Simulation summary

Within PET-OMat-S (machine-learned potential), La4Os4AlGa (C2) (remark: without LO-TO splitting) is found to have a highest phonon wavenumber at q = 0 (without LO–TO splitting) of 297 1/cm.
Within r²SCAN, RbMgAs (P4/nmm) (using the RbMgSb cell parameters) (remark: doubtful) is found to have a reciprocal of the direction-averaged inverse hole effective mass of 0.872 mₑ.
Sn3Si (Pmma) was studied in MACE-MPA-0 (machine-learned potential), where its formation enthalpy equals 0.12 eV/atom.
Within MACE-MPA-0 (machine-learned potential), Mo5RhPt2 (P3m1) is found to have a V/N of 15.5 Å^3/atom.
Within GGA-PBEsol, Be2Ge2P3Sb (C2) (remark: doubtful: the gap is so narrow that the bands may be inverted) is found to have a reciprocal of the direction-averaged inverse hole effective mass of 0.195 mₑ.
Ga5Al2P5Sb2 (R3m) was studied in MACE-MPA-0 (machine-learned potential) (remark: without LO-TO splitting), where its highest phonon wavenumber at q = 0 (without LO–TO splitting) equals 423 1/cm.
RuCu4Ni4 (I4/mmm) was studied in r²SCAN, where its net spin moment equals 0.49 μB/atom.
Within r²SCAN, Cr4AgHgSe8 (F-43m) is found to have an elastic modulus C44 of 21.97 GPa, a largest atomic spin magnetic moment of 3.054 μ_B, a ν_VRH of 0.379, a polycrystalline longitudinal sound velocity of 3.973 km/s, a transverse wave speed c_T in a polycrystalline solid of 1.754 km/s and a θ_D from elastic constants of 209.7 K.
Within r2SCAN+D3(BJ)+SOC, Zn2Al3 (P-3m1) is found to have a D(E) averaged from about 0.2 eV below to about 0.2 eV above E_F of 0.357 states/eV per atom.
Within rVV10, C14H14N4O6 (P-1) (at 1.5 GPa) (remark: doubtful) is found to have an average electron effective mass of 3.47 mₑ.
Within SevenNet-0 (machine-learned potential), FeAl5 (P-62m) is found to have a formation enthalpy of -0.17 eV/atom.
beta-Mn2V2O7 (C2/m) ((001)-plane biaxial strain: -0.8%) was studied in MN15, where its V/N equals 12.6 Å^3/atom. When unstrained Mn2V2O7 (C2/m) is measured, the volume is 12.85 Å³/atom (diffraction).
Within PET-OMat-S (machine-learned potential), AgLiWO4 (I-4) is found to have a lowest zone-center optical phonon frequency (negative if imaginary) of 49.38 1/cm.
Within r²SCAN, HfZrNi8As4 (Cmmm) ((100)-plane biaxial strain: -1%) is found to have a longest center-to-vertex distance in the Ni coordination polyhedron of 2.571 angstrom and a strain perpendicular to the (100) plane of 1.065 %.
Within GGA-PBEsol, Fe5In (Cmmm) is found to have a net spin moment of 1.94 μB/atom.
hcp Cd (at 4.5 GPa) was studied in optB88-vdW (remark: doubtful), where its mean Fermi velocity ⟨v_F⟩ equals 11.94 10⁵ m/s.
Within GGA-PBEsol, K3NiO2 (P4_2/mnm) ((110)-plane biaxial strain: -3%) (remark: doubtful: the average over energy may be far from the value at the Fermi level itself, and can even change the other way) is found to have a D(E) averaged from about 0.4 eV below to about 0.4 eV above E_F of 0.470 states/eV per atom.
Within BEEF-vdW, CdI2-type HfS2 is found to have a G_H of 18.73 GPa, a VRH-averaged elastic modulus E of 46.20 GPa, an elastic modulus C11 of 131.2 GPa, an elastic modulus C12 of 24.35 GPa and an elastic modulus C13 of 5.11 GPa.
Within MACE-MPA-0 (machine-learned potential), Zr3VCN3 (P4/mmm) (remark: not the ground state) is found to have an elastic modulus C44 of 123.5 GPa, a ν_VRH of 0.252, a polycrystalline longitudinal sound velocity of 8.039 km/s, a transverse wave speed c_T in a polycrystalline solid of 4.628 km/s and a θ_D from elastic constants of 675.0 K.
ScB2N3 (P6_3/m) was studied in r2SCAN+SOC, where its average electron effective mass equals 0.44 mₑ.
Within MACE-MPA-0 (machine-learned potential), Fe3CoPt2Ni2 (Pmmm) (uniaxial [100] strain of +1.5%, laterally clamped) is found to have a strain energy E_s of 2.425 meV per atom and a σ_uniaxial (tensile > 0) of 3.998 GPa.
SnGeBi4Se8 (R3m) was studied in r²SCAN, where its formation enthalpy equals -0.30 eV/atom.
Ta2Re4W (C2/m) was studied in HSE, where its D(E) averaged from about 0.2 eV below to about 0.2 eV above E_F equals 0.517 states/eV per atom.
Within r2SCAN+SOC, CoAl5 (P-3m1) (using the PtAl5 cell parameters) is found to have a net spin moment of 0.13 μB/atom.